In2YAlN4 (P3m1) by PET-MAD-S 1.6 (machine-learned potential) -> bulk modulus B_0 139 GPa
LiNiGa2 (Fm-3m) by r2SCAN meta-GGA -> bulk modulus B_0 111 GPa
Mg3BiH3 (Pm-3m) by DFT (PBEsol) -> bulk modulus B_0 37 GPa
Co2Ni3Si10 (R-3m) by MACE-MPA-0 (machine-learned potential) -> bulk modulus B_0 179 GPa
GdGaO3 (R3c) by SevenNet-0 (machine-learned potential) -> bulk modulus B_0 131 GPa
CuAu-ordered Ga2PAs by PET-OMAD-S+D3(BJ) (machine-learned potential) -> bulk modulus B_0 75 GPa
h-ScN (P63/mmc) by DFT-LDA -> bulk modulus B_0 183 GPa; vs experimental value: ScN (Fm-3m): bulk modulus = 221 GPa (powder, synchrotron XRD in a diamond anvil cell to 53.9 GPa)
Sr2HfNbO6 (P4/mmm) by DFT (PBEsol) -> bulk modulus B_0 182 GPa